Calculated properties

- Pb2BiF7 in Imm2: PBEsol net magnetic moment μ 0.0 μ_B/atom
- 0.7-µm-thick GaP layer doped at 5 × 10¹⁵ cm⁻³: VASP (mBJ) reverse bias at breakdown 39.8 V, threshold energy for electron-initiated impact ionization 3.45 eV
- cubic CaSiO3 perovskite in Pm-3m, cubic: r2SCAN volume 9 Å³/atom; vs experiment: CaSiO3 (P-1): volume 13.23 Å³/atom (diffraction)
- LaPdGa3 in I4mm: r2SCAN net magnetic moment μ 0.0 μ_B/atom
- L21 Ni2ZnGe: r2SCAN ρ_calc 8.99 g cm⁻³, formation energy with respect to competing phases 48 meV/atom, atomisation energy per atom 3.87 eV/atom, Fermi-level density of states 0.44 per eV per atom
- Sc2Rh3Si5 in C2/c, monoclinic: r2SCAN volume 15 Å³/atom
- Ca3Ni7B2 in R-3m, rhombohedral, (0001)-oriented surface: RPBE activation barrier Ea for dissociating gaseous N2 on the surface, calculated with the RPBE functional 0.67 eV, dissociation barrier of adsorbed N2 (RPBE) 1.86 eV, N2 dissociation TS energy (RPBE) 0.67 eV, RPBE E_ads(N2, molecular) -1.19 eV, final-state energy EFS for N2 dissociation (adjacent fragments, RPBE) 0.46 eV
- osmium (0001) facet at a temperature of 400 °C, a pressure of 100 Pa and a strain of +2%: RPBE (remark: counted from water less hydrogen) ΔE_O -0.20 eV
- positive charge carrier (hole) in MgO subjected to +2% and +2% strains: our DFT code (PBEsol with a tuned U) energy gain upon self-trapping 0.434 eV, hopping energy barrier ΔE_hop 0.425 eV, optical trap energy 2.08 eV
- Li4TlSbO6 in C2/m, monoclinic: HSE06 calculated band-gap energy 2.9 eV
- α-BiAsO4: r2SCAN self-trapping energy EST of a hole 0.52 eV, self-trapped hole level depth 1.82 eV
- Co3TeO6 in R3, rhombohedral: r2SCAN+U (remark: the magnetic order is undecided) maximum local moment m_max 2.59 Bohr magnetons, saturation magnetization 0.00 T, energy of the lowest non-ferromagnetic order relative to the ferromagnetic state -11 meV per magnetic atom; vs experiment: ordered moment 2.87 μB (for Co, 1.5 K, neutron powder diffraction)
- HoPdIn in P-62m, hexagonal, (11-21)-oriented surface: RPBE N adsorption energy (RPBE) -0.74 eV
- LaZn3P3 in P6_3/mmc, hexagonal: r2SCAN+rVV10 formation energy from the elements -0.7 eV/atom
- CaCu2Be3 in P6/mmm: PBEsol formation energy from the elements 0.0 eV/atom
- Cu3Pd/Rh(111) at +2% strain, 90 °C: RPBE harmonic vibrations atop M–CO stretch frequency 421 1/cm, atop CO C-O stretch 2050 1/cm
- rock-salt NbN: r2SCAN volume 11 Å³/atom; vs experiment: volume 10.50 Å³/atom (diffraction)
- NiO2 in P-3m1, trigonal: PBE net magnetic moment μ 0.0 μ_B/atom
- Li3NbSe4 in P-43m: r2SCAN+rVV10 volume 30 Å³/atom
- GdCu5 in P6/mmm: r2SCAN formation energy from the elements -0.2 eV/atom
- Ba2AuAl in Amm2, orthorhombic, (001)-oriented surface: r2SCAN surface energy 0.4 J m-2
- NbAu2 in P6/mmm, hexagonal, (11-22)-oriented surface: r2SCAN surface energy 1.7 J m-2
- Na4Y3InO8 in C2, monoclinic: HSE06 calculated smallest direct band-gap energy Eg,dir 5.04 eV
- BAs, doped with 10^18.8 cm⁻³ Be, grown at 900 °C with anion share 0.5 and 10^−3 bar of hydrogen, annealed at 575 °C: our DFT code (r2SCAN) (remark: in holes, at the solubility limit) log10 of the maximum achievable doping in cm⁻³ 19.52